Simulation summary

r²SCAN gives Cr1 Ni1 Se2 (#164) a magnetic moment per atom of 0.99 μB per atom. r²SCAN gives a two-dimensional structure of S4 V1 Zr1 a magnetic moment per atom of 0.17 μB per atom. PBE+U predicts that Cd1 Gd1 Zn10 (#74) has a magnetic moment per atom of 0.60 μB per atom. GGA-PBEsol predicts that LiFePO4 (lithium iron phosphate) (#62) (ε = +1.5% along [100], all other strain components zero) (remark: not the ground state) has a magnetic moment per atom of 0.57 μB per atom. When unstrained LiFePO4 (orthorhombic olivine, Pnma) is measured, the saturation moment per atom is 0.6286 μB (single crystal, in a saturating field, 5 K, pulsed-field magnetization). rSCAN gives Fe3 Li3 Ni1 O8 (#166) a magnetic moment per atom of 1.00 μB per atom. rev-vdW-DF2 gives Br2 Mn1 O2 Ti1 (#25) (keeping the MnZrO2Br2 lattice) a magnetic moment per atom of 0.00 μB per atom. r²SCAN gives Pr2TiAlO6 (R-3) (-1% uniaxial strain along [0001]) a magnetic moment per atom of 0.50 μB per atom. LDA predicts that Cr1 N3 Nb1 W1 (#155) has a magnetic moment per atom of 0.13 μB per atom. r²SCAN gives Cs2 Mn1 O9 Ti3 (#12) a magnetic moment per atom of 0.00 μB per atom. GGA-PBE predicts that LaFe3Si2 (P6/mmm) (+2.4% biaxial strain in the (0001) plane, other dimensions held) has a magnetic moment per atom of 0.00 μB per atom. GGA-PBEsol predicts that Co (cobalt) (#225) has a magnetic moment per atom of 1.58 μB per atom. As measured, it has a saturation moment per atom of 1.7 μB (close-packed cubic). GGA-PBEsol predicts that a two-dimensional structure of FeTe (iron telluride) has a magnetic moment per atom of 0.92 μB per atom.